compound, space group, case, expt., method, remark, result
(010) ordered CoAs0.5Sb0.5 surface, "Cm, monoclinic", film 11.0 angstroms in thickness, -, PBEsol, -, work function 4.92 eV
Sn4P4I3Br, "Cm, monoclinic", -, -, PBEsol, -, effective mass of electrons 0.44 m_e
RhIr3O8, Cmmm, "Bi substituting for Ir (site 2 of 2), 1 in 6", -, PBEsol, -, lattice parameter a 6.437 Å; lattice constant b 6.433 Å; cell length c 6.379 Å; average distance from the impurity site to the 6 nearest atoms 2.140 Å; ΔV/V (per-atom volumes) 4.568 %
TiHfCN, R3m, "(11-20) surface, 7.8 Å film", -, PET-MAD-S 1.6 (machine-learned potential), -, surface energy σ 3.55 J/m2
Mg2ZnS3, P-3m1, "(11-20) surface, 9.1 Å film", -, revPBE, -, CBM depth below vacuum 3.74 eV
(100) ordered HgSe0.8Te0.2 surface, "I-4m2, tetragonal", film 6.6 angstroms in thickness, -, LDA, doubtful: it includes the strain energy of another functional's geometry, surface energy σ 0.31 J/m2
MgCdAl4O8, "F-43m, cubic", "neutral oxygen vacancy (V_{O}) (next to 3 Al and 1 Cd), 28 atoms per supercell", -, PBE, -, calculated largest eigenvalue gap in the neighborhood of the Fermi level 2.032 eV; calculated highest occupied to lowest unoccupied eigenvalue gap 2.032 eV
Al2GaP2As, "P3m1, trigonal", -, -, LDA, -, "calculated direct gap Eg,dir 1.601 eV"
InGaSeTe, "P3m1, trigonal", "phosphorus on the tellurium site (P_{Te}) (next to 3 In), x_P = 25%", -, PBE+D3(BJ), doubtful, total spin moment ms of the cell 0.120 μB; maximum local spin moment 0.054 μB
(110) Cs2NaFeF6 surface, "Fm-3m, cubic", film 6.1 angstroms in thickness, -, PBEsol, -, surface energy σ 0.36 J/m2
Hf2TiMoSi4, Pm, "Sn substituting for Si (site 4 of 4), 1 in 16", -, SevenNet-l3i5 (machine-learned potential), -, substitution energy 2.16 eV
Cd3ZnSe2Te2, "P3m1, trigonal", "gallium on the zinc site (Ga_{Zn}), 1-in-4 replacement", -, PBE+D4, "doubtful: the moment doesn't fit the electron count, so bands are partly filled on this k-mesh", total spin moment ms of the cell 0.653 μB; maximum local spin moment 0.152 μB
BaLiAgGeSe4, "I-4, tetragonal", -, -, MACE-MPA-0 (machine-learned potential), -, polycrystalline transverse sound velocity 1.728 km s⁻¹; Debye temperature (elastic) 192.3 K
Ga5AlP3As3, "P1, triclinic", "germanium on the arsenic site (Ge_{As}) (next to 4 Ga), 1-in-9 replacement", -, PBEsol, -, substitution energy 1.30 eV
Al2CTe, R3m, "neutral H interstitial, 64-atom cell", -, PBEsol, -, maximum host-atom displacement Δr_max 0.796 Å
Hf2ZrS6, C2/m, "sheet, 1 layer", -, PBE, -, IP 6.55 eV
NbNO, I41md, "(110) surface, 7.0 Å film", -, PBEsol, -, CBM depth below vacuum 4.57 eV
MgHgZnTe3, P3m1, "(11-20) surface, 11.2 Å film", -, r²SCAN, -, IP 5.44 eV
α-GeSe, -, "2D slab, number of layers: 1", "GeSe (orthorhombic (GeS-type, Pnma)): ionisation energy = 5.47 eV (photoemission)", HSE06@PBE, -, IP 4.75 eV
CoNiSi2, Pmc21, "(010) surface, 5.7 Å film", -, PBEsol, -, work function 4.40 eV
AlGa2B3N3P3, P-62m, -, -, PBEsol+D3(BJ), -, cell volume per atom 14.0 Å^3/atom
(001) diamond-cubic Ge surface, "Fd-3m, cubic", "slab thickness 4.3 Å, H-passivated", -, PBE, -, centre-to-centre vertical distance between the film's highest and lowest atoms other than hydrogen 2.777 Å; minimum pair distance r_min (H atoms omitted) 2.465 Å
ZnSe, -, "(110) slab, t ≈ 8 Å, outermost Se atoms replaced with O", -, PBE0@PBE, -, calculated E_gap 2.21 eV
In4GaPAs4, "Imm2, orthorhombic", -, -, MS2, -, calculated E_gap 0.21 eV
NiFe, "P-6m2, hexagonal", -, "NiFe (alloy, Fm-3m): ordered moment = 2.6 μB (for Fe, neutron diffuse scattering)", vdW-DF-cx, -, electronic DOS in a window of about ±0.2 eV centered on the Fermi energy 0.880 states/eV per atom; ⟨vF⟩ 3.351 10⁵ m/s; spin polarisation near the Fermi level -52.66 %; maximum local spin moment 2.480 μB
Si2N2O, "Cmc21, orthorhombic", -, volume = 11.70 Å³/atom (diffraction), PBE, -, cell volume per atom 12.2 Å^3/atom
ZrSSe, P3m1, "sheet, 3 layers", -, LDA, doubtful, IP 5.90 eV
AuInSn, C2/m, -, -, PBE, -, ΔHf -0.12 eV atom⁻¹
(010) AuAlAsBr surface, "Cc, monoclinic", film 13.7 angstroms in thickness, -, PBE, doubtful: it includes the strain energy of another functional's geometry, surface energy σ 0.25 J/m2
CdHgZnS3, "P3m1, trigonal", "neutral sulfur vacancy (V_{S}) (next to 3 Cd and 1 Hg), +2% biaxial strain in the (0001) plane of the ordered structure, 24-atom supercell, referenced to the pure elements", -, PBE, doubtful, energy of formation 1.72 eV
PtNiGeSi, "Pmc21, orthorhombic", -, -, PBEsol, -, ΔHf -0.52 eV atom⁻¹
(11-20) Be2YTaSi2 surface, "P-3m1, trigonal", film 7.4 angstroms in thickness, -, revPBE, -, work function 3.95 eV